Calculated properties

orthorhombic WMoIrPt [Pmm2, No. 25] by DFT (PBE) → formation energy -0.32 eV atom⁻¹
TaAl [C2/m] by PET-OMAD-S (machine-learned potential) → formation energy -0.14 eV atom⁻¹ [observed: TaAl (phase not stated): formation enthalpy = -19.2 kcal/mol (298 K)]
cubic CuSiC [F-43m, No. 216] by DFT (LDA) → V/N 11.5 Å^3/atom
SnGeC2 [Cm] by DFT (r2SCAN) → a-axis lattice constant 5.881 Å, cell length b 10.18 Å, lattice parameter c 5.561 Å, ρ_calc 6.443 g/cm³, mean nearest-neighbour distance 2.028 Å, conventional-cell β 90.01 °
tetragonal Nb2Cr2CN [P4mm, No. 99] by r²SCAN+rVV10 → D(E) averaged from about 0.2 eV below to about 0.2 eV above E_F 0.389 states/eV per atom
cubic K3ScI6 [Fm-3m, No. 225] by DFT (PBE) → calculated band gap E_g 2.34 eV
monoclinic ordered Hf0.5Zr0.5O2 [P2_1, No. 4], lattice fixed to that of HfTiO4 by DFT (PBEsol) → mean nearest-neighbour distance 2.012 Å, average Zr-site bond length (7 nearest neighbors) 2.100 Å
trigonal ordered In0.25Ga0.75Te0.5Se0.5 [P3m1, No. 156] by PBE+D3(BJ) (remark: without LO-TO splitting) → highest-frequency Γ mode without LO–TO splitting 282 1/cm
SiSn [Cm] by DFT (PBEsol) → V/N 26.7 Å^3/atom
β-triniobium octabromide, (0001) biaxial strain, ε = +1% by PBE+D3(BJ) (remark: doubtful: the gap is so narrow that the bands may be crossed or inverted) → calculated direct gap E_g,dir 0.069 eV [observed: unstrained Nb3Br8 (layer-dimerized low-temperature phase, R-3m): optical gap = 0.37 eV (single crystal, FTIR transmission spectroscopy)]
cubic TiPdSi [F-43m, No. 216] by DFT (r2SCAN) → VRH Poisson's ratio 0.322, v_L (polycrystal) 6.323 km s⁻¹, transverse sound velocity v_t of the polycrystalline aggregate 3.238 km s⁻¹, elastic Debye temperature θ_D 423.1 K
trigonal K2Fe4O7 [P-31m, No. 162] by PBE+U → formation energy -1.77 eV atom⁻¹